Computed values

formula; space group; case; functional; remark; result; measured
monoclinic wolframite-type CuWO4; P2/c; (010) surface, 16.6 Å film; DFT-HSE06; "not the ground state; doubtful: two programs disagree under PBEsol"; surface energy 0.87 J m-2; -
KTlO2; R-3m, rhombohedral; (11-20) surface, 5.2 Å thick layer; DFT (LDA); doubtful: it includes the strain energy of another functional's geometry; surface energy 0.78 J m-2; -
KP2BiS6; P21, monoclinic; neutral missing Bi atom, simulation box of 40 atoms; HISS; -; "calculated maximum bandgap in the neighbourhood of the Fermi energy 1.763 eV; calculated gap between the highest occupied and lowest unoccupied levels 1.492 eV; total magnetization of the cell 1 μB; maximum spin magnetic moment on a single atom 0.290 μB"; KP2BiS6 (P21): optical gap = 2.3 eV (give or take 0.1, at room temperature, by diffuse reflectance, on a powder)
SrAu2In; R-3m; Ge substituting for In, 1 in 8; DFT (LDA); -; density of states within about 0.4 eV of the Fermi energy 0.459 states/eV per atom; -
Mg6Rh2Pt; P-3m1, trigonal; substitutional Zn impurity at the Pt site, 1 of 4 replaced; OFR2; doubtful: it includes the strain energy of another functional's geometry; substitution energy 1.86 eV; -
GeSiC; P1, triclinic; neutral Si antisite on the Ge site (site 4 of 4), pure-element reservoirs, 48-atom supercell; DFT-HSE06; doubtful: it includes the strain energy of another functional's geometry; formation energy -0.55 eV; -
YbHg; Pm-3m, cubic; neutral Yb antisite on the Hg site, Yb-rich environment, 32 atoms per supercell; PET-OMat-S (machine-learned potential); -; formation energy 0.42 eV; -
CaMnIrO4; P2/m, monoclinic; -; AM05; -; magnetization M 0.57 μ_B/atom; -
Y4Al4O11; Pm, monoclinic; -; DD-RSH-CAM; doubtful; calculated maximum bandgap in the neighbourhood of the Fermi energy 3.564 eV; -
Ca4S3; R-3m, rhombohedral; -; DFT (LDA); -; calculated electronic band gap 0.00 eV; -
Zr6SiSb2; P-62m; (10-10) surface, 19.5 Å film; r²SCAN+SOC; -; calculated electronic band gap 0.00 eV; -
Y8GaSb3Te4; R-3m, rhombohedral; -; r²SCAN+rVV10; -; density of states within about 0.4 eV of the Fermi energy 0.277 states/eV per atom; -
MgY2HfO6; P21/c, monoclinic; (010) surface, 8.5 Å thick layer; HISS; -; ionization energy 7.29 eV; -
GdCu4In; F-43m, cubic; substitutional Hf impurity at the Gd site, 1 of 4 replaced; DFT-HSE06; doubtful; "total magnetization of the cell 21.25 μB; maximum spin magnetic moment on a single atom 6.919 μB"; -
Ta3NbV; C2/m, monoclinic; (100) surface, 6.6 Å thick layer; DFT-r2SCAN; -; "average nearest-neighbor distance 2.683 Å; slab thickness between the outermost nuclei 5.186 Å; smallest interatomic separation 2.630 Å"; -
Cd5S3Te2; Imm2; (100) surface, 4.3 Å film; DFT-HSE06; -; E_vac − E_CBM 3.33 eV; -
InGa5Se2S4; Cm, monoclinic; ultrathin sheet, 2 layers thick; r²SCAN+D3(BJ); doubtful; E_vac − E_CBM 4.17 eV; -
Ca2LaRuO6; Pc, monoclinic; -; AM05; not the ground state; maximum spin magnetic moment on a single atom 1.934 μB; -
A15 Nb3Si; Pm-3n, cubic; substitutional Co impurity at the Nb site, 1 of 24 replaced; DFT-r2SCAN; -; substitution energy 0.29 eV; -
AuCu3Sn4; P-3m1, trigonal; neutral Cu antisite on the Au site, simulation box of 48 atoms; r²SCAN+SOC; -; density of states within about 0.4 eV of the Fermi energy 0.324 states/eV per atom; -
Zr5C2N3; I4/mmm, tetragonal; (110) surface, 4.6 Å thick layer; r²SCAN+rVV10; -; workfunction 2.65 eV; -
CoSeBr; P-1, triclinic; substitutional P impurity at the Se site, 1 of 12 replaced; r²SCAN+rVV10; -; "total magnetization of the cell 1 μB; maximum spin magnetic moment on a single atom 0.458 μB"; -
Mg2MnSe3; Cm, monoclinic; neutral missing Se atom (next to 2 Mg and 2 Mn), pure-element reservoirs, 30-atom supercell; rMS-RPBEl; "not the ground state; doubtful: it includes the strain energy of another functional's geometry"; formation energy 3.68 eV; -
MgYNi2Si2; P-3m1, trigonal; (11-20) surface, 4.0 Å thick layer; DFT-HSE06; doubtful: it includes the strain energy of another functional's geometry; surface energy 1.44 J m-2; -